First-principles data

NiLa2Sb (Pnma, #62), +1% uniaxial strain along [001] / PET-OMat-S (machine-learned potential) / atomic volume 28 A^3/atom
TaNb2SiGe5 (C2, #5) / PBEsol / Debye temperature from elastic wave velocities 486.2 K
Bi2PbO4 (C2/m, #12) / PBEsol / hole effective mass (harmonic mean over directions) 0.598 m_0 / polycrystalline shear modulus in the Voigt-Reuss-Hill approximation 22.27 GPa / modulus of elasticity (Hill average) 56.00 GPa / polycrystalline Poisson's ratio ν (Hill average) 0.258 / speed of sound (longitudinal, polycrystalline) 2.750 km s⁻¹
Ta2IrAl3 (P63/mmc) / PET-MAD-S 1.6 (machine-learned potential) / stiffness matrix element C44 94.46 GPa / polycrystalline Poisson's ratio ν (Hill average) 0.251 / speed of sound (longitudinal, polycrystalline) 5.099 km s⁻¹ / isotropic aggregate V_S 2.939 km s⁻¹ / Debye temperature from elastic wave velocities 391.2 K
BiAgCa (P4/nmm, #129) / PET-OMat-S (machine-learned potential) / enthalpy of formation -0.5 eV/atom
Fe2Co3Ga (P-3m1), +3% biaxial strain in the (0001) plane / PBEsol / atomic volume 12 A^3/atom
ordered NiMoSi1.5Ge0.5 (P4mm, #99) / HSE06 / calculated VBM–CBM gap 0.0 eV
FeCoAl2 (P4/mmm) / r2SCAN (remark: doubtful) / D(E) averaged from about 0.2 eV below to about 0.2 eV above E_F 0.543 states/eV per atom / average v_F 3.364 10⁵ m/s / spin polarisation near the Fermi level -65.04 % / maximum site-projected spin moment 1.337 μB
PbGaKS4 (I-4, #82) / r2SCAN / mass density 3.543 g cm⁻³ / nearest-neighbor distance averaged over all atoms 2.438 angstrom / unit-cell parameter a 6.870 angstrom / lattice parameter c 8.823 angstrom / average nearest-neighbor distance at the 4-coordinate Pb site 2.513 angstrom
wurtzite-stannite CdCu2GeS4 (Pmn21, #31), +1.6% uniaxial strain along [001] / PBEsol / calculated lowest direct bandgap 0.415 eV [observed: unstrained CdCu2GeS4 (Pmn21): band gap 2.04 eV (powder, external quantum efficiency edge)]
Ba2CuO2F2 (I4/mmm) / r2SCAN / enthalpy of formation -2.9 eV/atom
GdNi2P2 (I4/mmm), +0.8% uniaxial strain along [100] / PBEsol+DMFT / max. long-lived d moment (PM state) 0.025 μB / maximum instantaneous local moment of a d shell 0.967 μB / quasiparticle mass enhancement 1.148
ordered In0.4Ga0.6As0.6Sb0.4 (R3m, #160), -0.75% uniaxial strain along [0001] / PBEsol / atomic volume 27 A^3/atom
FeMg2PN4 (Fmm2, #42) / MACE-MPA-0 (machine-learned potential) / enthalpy of formation -0.6 eV/atom
CsRhS2 (R3m) / PBEsol / calculated lowest direct bandgap 1.250 eV
Nb2CrHfC4 (C2/m, #12), no spin / r2SCAN (remark: doubtful: it includes the strain energy of another functional's geometry) / energy referenced to the state obtained from a ferromagnetic (FM) initial guess 792.6 meV per Cr atom
La2Rh4GaAl3 (P-4m2) / PET-OMat-S (machine-learned potential) / stiffness matrix element C44 21.34 GPa / polycrystalline Poisson's ratio ν (Hill average) 0.389 / speed of sound (longitudinal, polycrystalline) 4.443 km s⁻¹ / isotropic aggregate V_S 1.895 km s⁻¹ / Debye temperature from elastic wave velocities 238.5 K
ordered Cd0.5Mg0.5Se0.5Te0.5 (Pmn21, #31), on the lattice of HgMgSeTe / LC-ωPBE / calculated lowest direct bandgap 6.652 eV
CoNiAl4O8 (F-43m) / PBEsol (remark: not the ground state) / D(E) averaged from about 0.4 eV below to about 0.4 eV above E_F 0.411 states/eV per atom / spin polarisation near the Fermi level -99.97 % / polycrystalline shear modulus in the Voigt-Reuss-Hill approximation 70.33 GPa / modulus of elasticity (Hill average) 189.4 GPa / stiffness matrix element C11 256.5 GPa / stiffness matrix element C12 179.5 GPa
Pt6CrV (P4/mmm, #123) / SevenNet-l3i5 (machine-learned potential) / enthalpy of formation -0.4 eV/atom
Cr2GdGe2 (I4/mmm, #139) / r2SCAN / total magnetic moment per atom 1.4 μB/atom
BiAsSe3 (R3m) / r2SCAN+D3(BJ) / atomic volume 26 A^3/atom
Bi3SbS2Te4 (R3m, #160) / r2SCAN+D3(BJ) / atomic volume 31 A^3/atom
Al2Zn2S2Se3 (P-3m1, #164) / HSE06+D3(BJ) (remark: doubtful: it includes the strain energy of another functional's geometry) / enthalpy of formation -0.9 eV/atom